Computed values

crystal	symmetry	experimental value	method	average volume per atom [A^3/atom]
monoclinic silver isocyanate (AgOCN)	P2<sub>1</sub>/m, No. 11	volume 14.89 Å³/atom (diffraction)	optB86b-vdW	15.0
tetragonal K<sub>5</sub>MnZrNbO<sub>5</sub>F<sub>6</sub>	P-42<sub>1</sub>m, No. 113	-	r²SCAN+rVV10	15.1
hexagonal Sc<sub>3</sub>P<sub>2</sub>S	P6<sub>3</sub>/mmc, No. 194	-	r2SCAN meta-GGA	18.6
cubic WSi<sub>2</sub>O<sub>7</sub>	Pa-3, No. 205	-	r2SCAN meta-GGA	14.2